According to HSE06 hybrid DFT, Mg2ZnWO6 (space group R3) has a computed direct gap E_g^dir of 4.73 eV, a density ρ of 6.14 g/cc and an E_compound − E_competing phases of 38 meV per atom.
At the HSE06 hybrid DFT level, LiSrSb (space group #62) shows a computed direct gap E_g^dir of 1.20 eV and a computed band gap including spin-orbit coupling of 1.03 eV.
At the HSE06 hybrid DFT level, ReC4O4Cl (space group #14) shows a computed direct gap E_g^dir of 3.79 eV and a computed band gap including spin-orbit coupling of 3.66 eV.
At the HSE06 hybrid DFT level, Ag4TiS4 (space group I-42m) shows a computed direct gap E_g^dir of 1.86 eV and a computed band gap including spin-orbit coupling of 1.74 eV.
According to HSE06 hybrid DFT, Sn5Ta3O12F (space group #176) has a computed direct gap E_g^dir of 3.73 eV.
According to HSE06 hybrid DFT, ZrSnSe4 (space group #44) has a computed direct gap E_g^dir of 1.28 eV and a computed band gap including spin-orbit coupling of 0.81 eV.
According to HSE06 hybrid DFT, PaSbO5 (space group C2/c) has a computed direct gap E_g^dir of 4.65 eV.
According to HSE06 hybrid DFT, Ba2Zr7O16 (space group #148) has a computed direct gap E_g^dir of 5.68 eV.
At the HSE06 hybrid DFT level, Bi2O2(SO3) (space group P1) (no spin) shows a computed direct gap E_g^dir of 3.68 eV and a density ρ of 7.64 g/cc.
At the r2SCAN meta-GGA level, InN shows a computed direct gap E_g^dir of 0.07 eV. Measurements on it find a band gap of 0.7 eV (approximate).
At the HSE06 hybrid DFT level, tetragonal TlInTe2 shows a computed direct gap E_g^dir of 1.08 eV and a computed band gap including spin-orbit coupling of 0.84 eV. In experiments on it, the band gap is 0.86 eV (indirect).
At the HSE06 hybrid DFT level, InSbSi2Te6 (space group #149) shows a computed direct gap E_g^dir of 1.32 eV and a computed band gap including spin-orbit coupling of 0.44 eV.
At the HSE06 hybrid DFT level, DyZnPO (space group #166) (remark: 4f levels left out) shows a computed direct gap E_g^dir of 2.01 eV and a computed band gap including spin-orbit coupling of 1.92 eV.
According to HSE06 hybrid DFT, AgCuHgSiS4 (space group Pc) has a computed direct gap E_g^dir of 1.61 eV and a computed band gap including spin-orbit coupling of 1.61 eV.
According to HSE06 hybrid DFT, ordered Mg0.2Zn0.8Te (space group #156) has a computed direct gap E_g^dir of 2.29 eV.
At the HSE06 hybrid DFT level, Zn2SnGeP4 (space group #82) shows a computed direct gap E_g^dir of 1.99 eV, a density ρ of 4.32 g/cc and an E_compound − E_competing phases of 7 meV per atom.
According to HSE06 hybrid DFT, Bi4Ta2O11 (space group P-1) has a computed direct gap E_g^dir of 4.08 eV and a computed band gap including spin-orbit coupling of 3.65 eV.
At the HSE06 hybrid DFT level, Ho2MgTe4 (space group #227) (remark: 4f levels left out) shows a computed direct gap E_g^dir of 1.29 eV and a computed band gap including spin-orbit coupling of 0.99 eV.
According to HSEsol, Mg2SeS (space group R-3m) has a computed direct gap E_g^dir of 3.73 eV, a computed band gap including spin-orbit coupling of 2.74 eV, a density ρ of 3.57 g/cc and an E_compound − E_competing phases of 12 meV per atom.
According to HSE06 hybrid DFT, rhombohedral B4C (space group R-3m) has a computed direct gap E_g^dir of 2.55 eV. In the lab, it shows a band gap of 2.0 eV (icosahedral).
At the HSE06 hybrid DFT level, LiAlGeSe4 (space group I-4) shows a computed direct gap E_g^dir of 3.27 eV and a computed band gap including spin-orbit coupling of 2.66 eV.
According to DFT (PBEsol), Ba2ScAsO6 (space group #225) has a computed direct gap E_g^dir of 2.93 eV.
At the HSE06 hybrid DFT level, Ba2Zr3ReF20 (space group #1) shows a computed direct gap E_g^dir of 5.20 eV.
At the HSE06 hybrid DFT level, BaPb3Te4 (space group #65) shows a computed direct gap E_g^dir of 1.49 eV and a computed band gap including spin-orbit coupling of 0.47 eV.
According to HSE06 hybrid DFT, HgS2O7 (space group #2) has a computed direct gap E_g^dir of 4.72 eV and a computed band gap including spin-orbit coupling of 4.45 eV.
At the HSE06 hybrid DFT level, ErAgTe2 (space group P-421m) (remark: 4f levels left out) shows a computed direct gap E_g^dir of 1.45 eV and a computed band gap including spin-orbit coupling of 1.34 eV.
At the HSE06 hybrid DFT level, TeSO4 (space group Cc) shows a computed direct gap E_g^dir of 4.55 eV.
At the HSE06 hybrid DFT level, ordered Ba0.5Ca0.5O2 (space group #2) shows a computed direct gap E_g^dir of 4.60 eV.
According to HSE06 hybrid DFT, BaCu2GeS4 (space group #152) has a computed direct gap E_g^dir of 2.45 eV and a computed band gap including spin-orbit coupling of 2.41 eV. Measurements on it find a band gap of 2.49 eV (UV-vis diffuse reflectance).
At the HSE06 hybrid DFT level, Al4GeS4 (space group #205) shows a computed direct gap E_g^dir of 3.63 eV and a computed band gap including spin-orbit coupling of 3.51 eV.
At the HSE06 hybrid DFT level, Bi2Te2O5(TeO3)2 (space group #14) shows a computed direct gap E_g^dir of 4.14 eV and a computed band gap including spin-orbit coupling of 3.76 eV.
According to HSE06 hybrid DFT, MgCdZn2Se4 (space group #121) has a computed direct gap E_g^dir of 2.43 eV.